Calculated properties

Formula & Symmetry & Case & Theory & Remark & Result & lab value \\
\hline
Sr$_2$GaSbO$_6$ & P4/mmm & at the lattice parameters of Ba$_2$GaSbO$_6$ & HSE06 & - & calculated bandgap 1.2 eV & unstrained Sr2GaSbO6 (B-site ordered tetragonal double perovskite, I4/m): band gap 3.83 eV (powder, 300 K, diffuse reflectance) \\
fergusonite LaNbO$_4$ & C2/c & - & HSE06@PBE & - & calculated bandgap 5.6 eV & optical gap 4.35 eV (from a fit that allows for excitons, at an unstated temperature, by diffuse reflectance, on a powder) \\
MgSnO$_2$ & P$\bar{6}$m2 & at the lattice parameters of MgZnO$_2$ & r2SCAN & - & DOS within ~0.2 eV of E$_F$ 0.171 states/eV per atom; average electron speed at the Fermi level 3.844 10⁵ m/s & - \\
NiI2 & C2/m & -1.6% uniaxial strain along [100] & rVV10 & - & maximum first-shell I–neighbour separation r$_{max}$ 2.773 Å; mean lateral strain ε$_{lat}$ 0.466 % & - \\
BiSbS$_3$ & - & sheet, isotropic in-plane strain of +2.4% & PBEsol & doubtful & EA 5.6 eV & - \\
orthorhombic Cd2SeSO8 & Amm2 & - & HSE06 & - & calculated smallest valence-to-conduction band gap at the same k-point 4.470 eV & - \\
β-quartz GeO$_2$ & P6$_2$22 & - & PBEsol & - & mean atomic volume 16 Å3/atom & GeO2 (P42/mnm): volume 9.26 Å³/atom (diffraction) \\
Zr$_2$WSiO$_8$ & R3m & [0001] axis strained uniaxially by +1.5% & WC & doubtful: the average over energy may be far from the value at the Fermi level itself, and can even change the other way & DOS within ~0.4 eV of E$_F$ 0.319 states/eV per atom & - \\
LuIn$_2$GaO$_6$ & R3 & - & r2SCAN & - & calculated smallest valence-to-conduction band gap at the same k-point 2.889 eV & - \\
Fe$_2$CoPd & P4/mmm & biaxial ε$_∥$ = -3%, (001) plane & r2SCAN & - & DOS within ~0.2 eV of E$_F$ 0.454 states/eV per atom; average electron speed at the Fermi level 5.066 10⁵ m/s; spin polarization near the Fermi level -45.79 %; maximum local spin moment 3.142 μB & - \\
RuNi$_2$Cu$_2$ & C2/m & - & CHGNet 0.3.0 (machine-learned potential) & - & mean atomic volume 12 Å3/atom & - \\
AlBSb$_2$ & Pmma & external pressure of 6 GPa & rev-vdW-DF2 & - & mean atomic volume 20 Å3/atom & - \\